Crystal; Space group; Case; lab value; Theory; Remark; Result
Cs₅Sr₂Sb₃; #139; -; -; AM05; -; theoretical smallest direct gap 0.468 eV
WSSe; R3m; sheet, 4 layers; -; PBE+D3(BJ); -; "mean distance to the nearest neighbour 2.454 Å; height between the outermost atoms 21.97 Å; mean spacing of the layers 6.234 Å"
BiSbS₃; #8; -; -; DFT (LDA); -; hole mass (harmonic mean over directions) 0.738 m_e
SnPI; #8; -; -; PET-MAD-S 1.6 (machine-learned potential); -; volume 31.9 Å³/atom
HgMg4Te5; I-4; -; -; HSE06@PBE; -; theoretical band gap 2.42 eV
TiMo₃Al₃; #146; vanadium replacing Ti, 1 in 5; -; DFT (LDA); -; "lattice constant a 11.62 Å; lattice constant c 2.675 Å; mean distance from the doped site to its 11 nearest neighbours 2.693 Å; change in volume per atom -0.555 %"
cubic GaP; -; -; volume 20.24 Å³/atom (diffraction); optB88-vdW; -; volume 21.3 Å³/atom
MgSnSb₂; #160; neutral Mg vacancy defect, 28-atom cell, from the pure elements; -; DFT (LDA); doubtful: it includes the strain energy of another functional's geometry; formation energy 1.77 eV
Co₂Cu₂Al; #139; -; -; EAM (force field); -; bulk modulus 94 GPa
Bi₂O₂Se; #139; (1 0 1) face, 7.4 Å film; Bi2O2Se (I4/mmm): ionisation energy 5.1 eV (n-type, valence band level); DFT-PBEsol; -; ionization energy 4.76 eV
Mg2Si; Fm-3m; (110) surface, 9.0 Å film; -; WC; -; electron affinity 3.36 eV
MnCoSi; #62; (0 0 1) face, 13.6 Å film; -; DFT-PBEsol; -; work function 4.32 eV